{"compound": "cubic ordered Hf0.75Ti0.25Zn", "space_group": "Im-3m", "method": "r²SCAN", "V/N [Å^3/atom]": 17.1}
{"compound": "rhombohedral Y2In2GaN5", "space_group": "R-3m", "system": "ε_biax = -1.5% in the (10-10) plane", "method": "GGA-PBEsol", "V/N [Å^3/atom]": 12.4}
{"compound": "monoclinic NaAgGe2H6", "space_group": "Pm", "method": "GGA-PBEsol", "V/N [Å^3/atom]": 13.8}
{"compound": "tetragonal WPt5Al4", "space_group": "P4/mmm", "method": "r²SCAN", "V/N [Å^3/atom]": 14.5}
{"compound": "monoclinic Li2CdSnSeSTe2", "space_group": "Cm", "method": "GGA-PBEsol", "V/N [Å^3/atom]": 27.5}
{"compound": "MgCdSeS", "space_group": "Pmm2", "system": "-2.25% biaxial strain in the (001) plane", "method": "PET-OMAD-S (machine-learned potential)", "V/N [Å^3/atom]": 19.5}
{"compound": "orthorhombic Ru2RhNiAl4", "space_group": "Pmm2", "system": "under uniaxial strain of -3% in the [100] direction", "method": "optB86b-vdW", "V/N [Å^3/atom]": 12.9}
{"compound": "AlBN2", "space_group": "P3m1", "system": "at 2.5 GPa", "method": "WC", "V/N [Å^3/atom]": 8.2}
{"compound": "monoclinic BaAs3", "space_group": "C2/m", "system": "ε_biax = +0.8% in the (001) plane", "method": "HSE", "V/N [Å^3/atom]": 28.1}
{"compound": "tetragonal WSiO4", "space_group": "I4_1md", "method": "r²SCAN", "V/N [Å^3/atom]": 9.4}
{"compound": "Ba2Ag2AsP", "space_group": "P-6m2", "method": "r²SCAN", "V/N [Å^3/atom]": 27.0}
{"compound": "hexagonal ScInS2", "space_group": "P6_3/mmc", "system": "ε_biax = -4.5% in the (0001) plane", "method": "r²SCAN", "V/N [Å^3/atom]": 21.0}
{"compound": "hexagonal LaAgSb", "space_group": "P-6m2", "method": "GGA-PBEsol", "V/N [Å^3/atom]": 26.1}
{"compound": "AuGa", "space_group": "Pnma", "method": "MACE-MPA-0 (machine-learned potential)", "V/N [Å^3/atom]": 18.6, "measured": "volume = 17.14 Å³/atom (diffraction)"}
{"compound": "rhombohedral Y3ZrCo6Al2", "space_group": "R3m", "method": "vdW-DF3-opt1", "V/N [Å^3/atom]": 15.1}
{"compound": "trigonal MgScZr", "space_group": "P3m1", "method": "HSE12", "V/N [Å^3/atom]": 24.0}
{"compound": "tetragonal Hf3MoRu2", "space_group": "P4/mmm", "method": "SCAN", "V/N [Å^3/atom]": 16.8}
{"compound": "rhombohedral KCl3", "space_group": "R-3m", "method": "r²SCAN", "V/N [Å^3/atom]": 39.0}
{"compound": "cubic Y3AlN", "space_group": "Pm-3m", "method": "HSE", "V/N [Å^3/atom]": 21.6}
{"compound": "NiAs-type AlAs", "space_group": "P63/mmc", "system": "+1% uniaxial strain along [0001]", "method": "SCAN", "V/N [Å^3/atom]": 18.1, "measured": "unstrained AlAs (F-43m): volume = 22.67 Å³/atom (diffraction)"}
{"compound": "tetragonal CaCdGe", "space_group": "P4/nmm", "method": "r²SCAN", "V/N [Å^3/atom]": 23.7}
{"compound": "Au4Sc", "space_group": "I4/m", "method": "GGA-PBEsol", "V/N [Å^3/atom]": 17.2}
{"compound": "hexagonal MoP", "space_group": "P6_3/mmc", "method": "DFT-LDA", "V/N [Å^3/atom]": 13.9, "measured": "MoP (P-6m2): volume = 14.35 Å³/atom (diffraction)"}
{"compound": "cubic MgAu2Sn", "space_group": "Fm-3m", "method": "mBEEF", "V/N [Å^3/atom]": 18.7}
{"compound": "H4NF-I", "system": "at 12 GPa", "method": "GGA-PBEsol", "V/N [Å^3/atom]": 7.2, "measured": "H4NF (P63mc) at ambient pressure: volume = 10.17 Å³/atom (diffraction)"}
{"compound": "tetragonal Al2S2Se", "space_group": "I4_1md", "method": "r²SCAN", "V/N [Å^3/atom]": 24.6}
{"compound": "orthorhombic Cs2TaOBr3Cl2", "space_group": "Fmm2", "method": "GGA-PBEsol", "V/N [Å^3/atom]": 31.8}
{"compound": "triclinic SnB2ZrS3O3", "space_group": "P1", "method": "HSE", "V/N [Å^3/atom]": 18.3}
{"compound": "orthorhombic TiGe", "space_group": "Cmcm", "method": "r²SCAN", "V/N [Å^3/atom]": 16.0}
{"compound": "hexagonal ScAuO2", "space_group": "P6_3/mmc", "method": "MS0", "V/N [Å^3/atom]": 14.0}
{"compound": "rock-salt InN", "space_group": "Fm-3m", "method": "r2SCAN+rVV10", "V/N [Å^3/atom]": 12.6, "measured": "InN (P63mc): volume = 15.39 Å³/atom (diffraction)"}
{"compound": "monoclinic Ta2VCN2", "space_group": "Pm", "method": "GGA-PBEsol", "V/N [Å^3/atom]": 10.7}